Simulation summary

When YCuCoP₂ (I4̄m2) (-1.5% uniaxial strain along [001]) is calculated with DFT (PBE), the average volume per atom is 14.3 A^3/atom.
We ran DFT (PBE) on Cr3GaO (Pm-3m) (at 5 GPa) and found that its average volume per atom is 11.0 A^3/atom.
When ZnSiAs2 (P3m1) is calculated with DFT (PBEsol), the electronic density of states near the Fermi level (within about 0.2 eV) is 0.234 states/eV per atom and the average Fermi velocity is 3.807 10⁵ m/s.
When Li₂Al₂SiGe₃O₁₂ (P1) is calculated with PBE0, the calculated band gap Eg is 6.24 eV.
When Fe2CuNi (P3m1) is calculated with DFT (PBE), the total magnetic moment per atom is 1.42 μB per atom.
We ran DFT (PBE) on CaAg₂ZrTe₄ (Cmm2) and found that its E_form is -0.72 eV per atom.
When LiPt (Pm3̄m) is calculated with AM05, the bulk elastic modulus is 123 GPa.
We ran r2SCAN meta-GGA on jadeite (NaAlSi2O6) (C2/c) (+1.5% biaxial strain in the (001) plane) and found that its calculated Eg^dir is 6.155 eV.
We ran optB86b-vdW on Mn₂P (P6̄2m) (remark: doubtful: it includes the strain energy of another functional's geometry) and found that its E_form is -0.52 eV per atom.
When a sheet of YCl3 (+1.5% biaxial strain in its plane) is calculated with DFT (PBE), the ionization potential is 8.39 eV.
We ran SCAN on SnGeO2 (P21/m) (remark: doubtful) and found that its electron effective mass is 0.52 m0.
When Mn₃Fe₃SnGe (P6̄m2) is calculated with DFT (PBEsol), the lattice parameter a is 5.235 Å, the c-axis length is 4.150 Å, the volumetric mass density is 8.830 g/cm3, the ⟨dNN⟩ is 2.486 Å, the minimum distance from Ge to its nearest neighbors is 2.607 Å and the distance from Ge to its farthest first-shell neighbor is 2.621 Å.
We ran DFT (PBEsol) on a 2D form of CuCl (remark: without LO-TO splitting) and found that its maximum zone-center phonon frequency (no LO-TO splitting) is 230 cm-1.
We ran SCAN on GaAlN₂ (P3m1) (remark: doubtful: it includes the strain energy of another functional's geometry) and found that its E_form is -1.09 eV per atom.
When PdAs₂ (C2/c) is calculated with DFT-LDA, the transverse acoustic velocity vT in polycrystalline form is 2.471 km/s and the Debye temperature from elastic constants is 308.4 K.
When wurtzite ZnO is calculated with rigid-ion Morse (force field), the energy relative to zinc blende is -20.66 meV per atom.
When TlI-type AgCl is calculated with DFT (PBEsol) (remark: doubtful: it relaxed to a cell whose proportions differ from the given one's by over 8%), the E_form is -0.61 eV per atom. When AgCl (Fm-3m) is measured, the formation enthalpy is -127.07 kJ/mol, or -0.65849 eV/atom (298.15 K).
When elpasolite Cs₂NaInCl₆ is calculated with GLLB-SC, the electron effective mass is 0.56 m0.
When WMoN (R3m) is calculated with PW91, the electronic density of states near the Fermi level (within about 0.2 eV) is 0.566 states/eV per atom and the average Fermi velocity is 3.867 10⁵ m/s.
When LuNiC2 (Amm2) is calculated with DFT (PBEsol), the E_form is -0.38 eV per atom.
We ran r2SCAN meta-GGA on In5GaN6 (P3m1) and found that its average volume per atom is 14.9 A^3/atom.
When CdCl2 (R-3m) (on the lattice of CdBr2) is calculated with DFT (PBE), the calculated band gap Eg is 3.41 eV. When unstrained CdCl2 (R-3m) is measured, the band gap is 6.4 eV (single crystal, near-normal-incidence reflectance).
When Fe₇Co₄Pt₃ (P4/mmm) is calculated with r2SCAN meta-GGA (remark: doubtful: it includes the strain energy of another functional's geometry), the E_form is -0.26 eV per atom.
When Ta₂SiGe (Immm) is calculated with r²SCAN+rVV10 (remark: doubtful: it includes the strain energy of another functional's geometry), the E_form is -0.14 eV per atom.
When HfRuN₂ (P6̄m2) is calculated with DFT (PBE), the average volume per atom is 11.0 A^3/atom.
When NiSi₂ (Fm3̄m) is calculated with DFT (PBE) (remark: without LO-TO splitting), the maximum zone-center phonon frequency (no LO-TO splitting) is 312 cm-1.
We ran BLYP on HfZr₂CrN₄ (P4mm) (remark: not the ground state) and found that its electronic density of states near the Fermi level (within about 0.2 eV) is 0.359 states/eV per atom, its DOS spin polarization near EF is 11.78 % and its maximum local spin moment is 2.432 μ_B.
When HgZnSeTe (P2) (+3% biaxial strain in the (001) plane) is calculated with MACE-MPA-0 (machine-learned potential), the energy difference ΔE with respect to the unstrained lattice is 6.686 meV per atom and the average in-plane normal stress (+ tensile, − compressive) is 1.232 GPa.
We ran EAM (force field) on L12 MgAg3 (Pm-3m) and found that its bulk elastic modulus is 84 GPa.
When InAlSb2 (R3m) (+2.25% shear strain between [11-20] and [0001]) is calculated with PBE+D3, the energy difference ΔE with respect to the unstrained lattice is 1.131 meV per atom and the shearing stress is 0.492 GPa.
When MgZn₃O₄ (Pm) (+2.25% shear strain between [001] and [100]) is calculated with r2SCAN meta-GGA, the calculated band gap Eg is 1.82 eV. Experiment gives Mg0.25Zn0.75O (alloy, wurtzite, P63mc) a band gap of 3.8 eV (film, 300 K, optical absorption).
We ran PBE0@PBE on a 2D form of WSSe and found that its calculated Eg^dir is 2.869 eV.